DFT results

compound; space group; system; method; remark; result; experiment
chalcopyrite CuAlS2; I-42d; -0.5% biaxial strain in the (001) plane; PBEsol; -; theoretical direct band gap 1.790 eV; unstrained CuAlS2 (chalcopyrite, I-42d): band gap = 3.35 eV
cubic SiBr₄ (silicon tetrabromide); I4̄3m, #217; pressure: 1 GPa; HSE06+D3; -; "theoretical direct band gap 5.310 eV; directionally averaged hole effective mass (harmonic mean) 1.315 m0"; -
Na2ScInCl6; R3; +2.25% uniaxial strain along [1-100], other dimensions held; HSEsol; -; theoretical direct band gap 3.727 eV; -
trigonal Ga₂Al₄P₅As; P3m1, #156; -4.5% (0001) biaxial strain; PBEsol+SOC; -; theoretical direct band gap 1.742 eV; -
α-strontium metasilicate; C2/c, #15; -; HSE06; -; theoretical direct band gap 6.478 eV; -
hexagonal GePBr; P6₃mc, #186; pressure: 1 GPa; r2SCAN+D3(BJ); -; theoretical direct band gap 1.081 eV; -
rhombohedral Ag₇Zr₆F₃₁; R3̄, #148; uniaxially strained by +0.5% along [112̄0]; HSE06; -; "theoretical direct band gap 4.931 eV; E_strain 0.086 meV per atom; uniaxial normal stress (compression negative) 0.398 GPa"; -
monoclinic AuPS₂; Pm, #6; -; B3PW91; -; theoretical direct band gap 2.074 eV; -
CsMg4SbAs2; P4/mmm; -1% biaxial strain in the (100) plane; PBEsol; -; theoretical direct band gap 0.827 eV; -
trigonal SrPb₂Te₃; P3̄m1, #164; fixed SrSn₂Te₃ cell; HSE06; -; "theoretical direct band gap 1.663 eV; directionally averaged hole effective mass (harmonic mean) 0.229 m0; modulus of rigidity (Hill average) 25.57 GPa; E_Hill 64.96 GPa; stiffness matrix element C11 79.13 GPa; stiffness matrix element C12 23.27 GPa"; -
C3IN; P21/m; -; r2SCAN+D3(BJ); -; theoretical direct band gap 3.363 eV; -
tetragonal LuAgS₂; I4₁md, #109; -; DD-r2SCANH; -; theoretical direct band gap 3.471 eV; -
orthorhombic SnClI; Pnma, #62; uniaxially strained by +0.5% along [010]; HSE06@PBE; -; theoretical direct band gap 3.119 eV; -
monoclinic HfSnO₄; Pm, #6; -; QSGW; doubtful: the cells may differ in a second way, such as a distortion that only some of them made, so their differences needn't come from the stated change; theoretical direct band gap 4.805 eV; -
wurtz-stannite MgCu₂SiSe₄; -; +1% axial strain along [010] at fixed cross-section; HSE06; -; theoretical direct band gap 2.112 eV; -
NaBiW2O8; C2/m; -; sX-LDA; -; theoretical direct band gap 3.946 eV; NaBiW2O8 (alloy, I41/a): band gap = 3.6 eV (10 K, optical transmission)
C4H4GaI3N2; P-1; -0.8% biaxial strain in the (001) plane; HSE06+D3(BJ); -; theoretical direct band gap 3.326 eV; -
triclinic C₄H₅N₃Se₅; P1̄, #2; -; GW (G₀W₀@PBE); -; theoretical direct band gap 2.101 eV; -
thortveitite-type scandium pyrogermanate; -; pressure: 3 GPa; HSE06; -; "theoretical direct band gap 6.526 eV; median optical transition energy 11.34 eV"; -
beta-vanadium pentoxide; -; -; r2SCAN+D3(BJ); -; theoretical direct band gap 2.058 eV; V2O5 (Pmmn): smallest direct gap = 2.3 eV (powder, diffuse reflectance)
rhombohedral Li₂CaPbCl₆; R3, #146; uniaxially strained by +3% along [0001]; PBE0; -; theoretical direct band gap 6.087 eV; -
trigonal In₃Al₃Sb₂As₄; P3m1, #156; -; MS1; -; theoretical direct band gap 0.468 eV; -
hcp Ar; P63/mmc; at 4 GPa; HSE06+D3; -; "theoretical direct band gap 10.87 eV; directionally averaged hole effective mass (harmonic mean) 1.813 m0"; Ar (Fm-3m) at ambient pressure: band gap = 14.15 eV
monoclinic SeOI₂; P2₁/m, #11; fixed SOI₂ cell; r2SCAN+D3(BJ); -; theoretical direct band gap 1.567 eV; -